First-principles data

We ran B3LYP on the (110) facet of MgZn₄O₅ (No. 139) (8.5 Å thin film) and found that its calculated minimum direct energy gap is 3.399 eV. Experiment gives Zn0.8Mg0.2O (alloy, Fm-3m) a smallest direct gap of 4.73 eV (film, abstract says band gap).